{"formula": "Nb2IrPt5", "sg": "I4/mmm", "case": "-3% uniaxial strain along [100]", "xc": "PET-OMat-S (machine-learned potential)", "remark": "without LO-TO splitting", "top zone-centre optical mode [cm⁻¹]": 188}
{"formula": "cubic TiS2", "sg": "Fd-3m", "case": "-1.5% biaxial strain in the (110) plane", "xc": "DFT-r2SCAN", "remark": "without LO-TO splitting", "top zone-centre optical mode [cm⁻¹]": 390}
{"formula": "hexagonal SrBaPH", "sg": "P6_3mc", "xc": "mBJ", "conduction-band effective mass [m_0]": 1.58}
{"formula": "trigonal Ca2Li3 intermetallic", "sg": "P-3m1", "xc": "PET-MAD-S 1.6 (machine-learned potential)", "average volume per atom [Å^3/atom]": 30.8}
{"formula": "tetragonal Y2MgSiO6", "sg": "I4/m", "xc": "DFT-PBEsol", "formation energy per atom [eV atom⁻¹]": -3.22}
{"formula": "BF2", "sg": "P21/c", "xc": "PET-OMAD-S+D3(BJ) (machine-learned potential)", "average volume per atom [Å^3/atom]": 14.0, "measured": "volume 14.07 Å³/atom (diffraction)"}
{"formula": "SrMgZnN2", "sg": "I4mm", "xc": "DFT-PBEsol", "lowest optical phonon frequency at Γ (imaginary shown as negative) [cm⁻¹]": -178.4}
{"formula": "monoclinic KNa2N9 (potassium sodium nitride)", "sg": "C2/m", "xc": "rev-vdW-DF2", "hole effective mass (harmonic mean over directions) [m_0]": 2.323}